Computed values

Sn2PbPoTe2 in I4/mmm was studied in r2SCAN+rVV10, where its magnetic moment equals 0.0 μ_B/atom. Within r2SCAN meta-GGA, Li3Cu3Ta2Te8 in R3m is found to have a shear modulus of 11 GPa and a Young's modulus E of 27 GPa. PdPtBe4 in F222 was studied in DFT (PBEsol), where its electrical resistivity due to phonon scattering at 300 K along the least resistive direction, with spin-orbit interaction equals 13.59 μΩ·cm, its anisotropy of the resistivity tensor (largest/smallest eigenvalue) with spin-orbit effects equals 2.01, its phonon-limited resistivity at 77 K from the Ziman formula, including spin-orbit coupling equals 1.77 μΩ·cm, its phonon-limited TCR at 300 K with SOC equals 0.440 % per K, its electron transport lifetime τ_tr at 300 K (Drude model, SOC included) equals 16.7 fs and its plasma frequency (PBEsol+SOC) equals 4.18 eV. Within PBEsol, with the gap widened to HSE06's, LiNbO3-type zinc metastannate in R3c (carriers: electrons) is found to have an electronic part of the relative permittivity after widening the bandgap to that of HSE06 of 4.2 and a static dielectric constant with the band gap corrected to the HSE06 value of 16.8. Measurements on In0.25Ga0.75N (alloy, wurtzite, P63mc) find a band gap of 2.71 eV (film, spectroscopic ellipsometry). InGa3N4 in P63mc was studied in HSE06 hybrid DFT, where its calculated E_gap equals 2.3 eV. SrMg2Si2 in I4/mmm was studied in r2SCANh, where its volumetric mass density equals 2.84 g/cm³ and its formation energy with respect to competing phases equals -5 meV/atom. Ca2P in R-3m was studied in r2SCAN meta-GGA (remark: the magnetic order is undecided), where its magnetic moment equals 0.2 μ_B/atom. Within r2SCAN+rVV10, PdNaCsP2 in Cmcm is found to have a magnetic moment of 0.0 μ_B/atom. NaSb5Te8 in P2/m (temperature: 600, bands: hse06, carriers: holes, doping: 19) was studied in AMSET without the carriers' screening of phonons (r2SCAN's bands fitted to HSE06's, with spin-orbit coupling), where its fraction of hole scattering due to polar phonons in the pure crystal at 600 K equals 89 %, its intrinsic hole–polar-phonon scattering rate at 600 K equals 95.7 per ps, its AMSET-predicted p-type electrical conductivity at a carrier density of 10¹⁹ cm⁻³ and T = 600 K equals 42 S/cm and its AMSET-predicted Seebeck coefficient α at n_h = 10¹⁹ cm⁻³ and T = 600 K equals 288 μV/K. Within r2SCAN meta-GGA, BiSnAg6 in Pmm2 is found to have a mean atomic volume of 20 Å³ per atom. Within r2SCAN, harmonic, V2Ba2TlCsO8 in P21 is found to have a lowest zone-center optical phonon frequency from r2SCAN (imaginary modes shown as negative) of 32 cm-1, an ω_max(Γ) (r2SCAN, no LO-TO splitting) of 869 cm-1, a r2SCAN minimum phonon frequency ω_min over cell-doubling modes (< 0 if imaginary) of 26 cm-1, a r2SCAN imaginary soft-mode frequency (most negative value, 0 if none) of 0 cm-1, an upper limit of the r2SCAN phonon spectrum of 894 cm-1 and a mean phonon wavenumber at the r²SCAN level of 302 cm-1. Within r2SCAN, with independent particles, Hf3Ge in P42/n is found to have an imaginary part of the film's refractive index at 365 nm of 2.20 and a n_film(365 nm) of 2.55. Pb2SeS in R-3m was studied in r2SCAN+rVV10, where its formation energy per atom equals -0.7 eV atom⁻¹. In the lab, Ca2CdAs2 (Cmc21) shows a band gap of 1.0 eV (UV/vis absorption). Within HSE06 hybrid DFT, Ca2CdAs2 in Pnma is found to have a calculated E_gap of 1.4 eV. Within r2SCAN meta-GGA, AlZnSiN3 in Cm is found to have an electronic dielectric permittivity ε_el (r2SCAN meta-GGA) of 4.67. Within r2SCAN meta-GGA, the (110) surface of TiRu2O6 in P42/mnm is found to have an E_surf of 1.1 J/m2. Within r2SCAN+U, AlMoO3 in P63/mmc is found to have a largest site-resolved magnetic moment of 1.76 μ_B, a saturation magnetization of 0.00 T and an energy by which FM order is favored over the best competing order of -122 meV per magnetic atom. Fe2Mn5H13 in P-31c was studied in r2SCAN meta-GGA, where its formation energy per atom equals -0.1 eV atom⁻¹. Cd7CaTe16 in R-3 was studied in r2SCAN+rVV10, where its volumetric mass density equals 6.33 g/cm³, its formation energy with respect to competing phases equals 50 meV/atom and its E_coh per atom equals 2.54 eV atom⁻¹. Zr2B2C in R-3m was studied in DFT (PBEsol), where its magnetic moment equals 0.0 μ_B/atom. Within a learned potential, Reuss's bound at 300 K, on a structure that the potential relaxed and DFT didn't, Sc2TiB4N in R-3m is found to have a MLIP-predicted bulk modulus (Reuss average) at 300 K of 211.5 GPa. Within rev-vdW-DF2, Rb4Sr3BiC4O12SF3 in Pmm2 is found to have a volumetric mass density of 3.90 g/cm³ and a formation energy with respect to competing phases of 27 meV/atom. The (001) surface of HfSr2Se4 in Pbam was studied in r2SCAN+rVV10, where its E_surf equals 0.7 J/m2. In4GeP4F25Br in P1 was studied in r2SCAN meta-GGA, where its magnetic moment equals 0.0 μ_B/atom. Within phonons alone in r2SCAN, at 300 K, TaInS2 in P-6m2 is found to have an electron MFP at 300 K from r²SCAN of 6.1 nm. FeBaSi4O10 in P4/ncc was studied in r2SCAN+U, where its calculated minimum direct band gap equals 3.90 eV. Ga4Sb3P in I-42m was studied in r2SCAN meta-GGA, where its volumetric mass density equals 5.31 g/cm³, its formation energy with respect to competing phases equals 31 meV/atom and its E_coh per atom equals 3.07 eV atom⁻¹. Bi3S4Br in C2/m was studied in r2SCAN, of the electrons alone, at long wavelengths, where its double refraction equals 0.706 and its refraction index equals 2.611. Within r2SCAN+rVV10, Cs2AgSbTe4 in Fddd is found to have a bulk elastic modulus of 12 GPa. Within r2SCAN+U, V2TiO6 in P21 is found to have a wavenumber of the lowest optical phonon at the Γ point of 95 cm-1. Within ensemble Monte Carlo (on r2SCAN's valleys corrected by HSE06), Al2BeSiAs4 in I-42m (bands: hse06, direction: fastest, kelvin: 300, field: 100, length: 50) is found to have an electron drift mobility in the field direction from Monte Carlo simulation of 670 cm²/Vs. NaBiSnB12C7N12H16 in P1 was studied in r2SCAN+rVV10, where its mean atomic volume equals 10 Å³ per atom.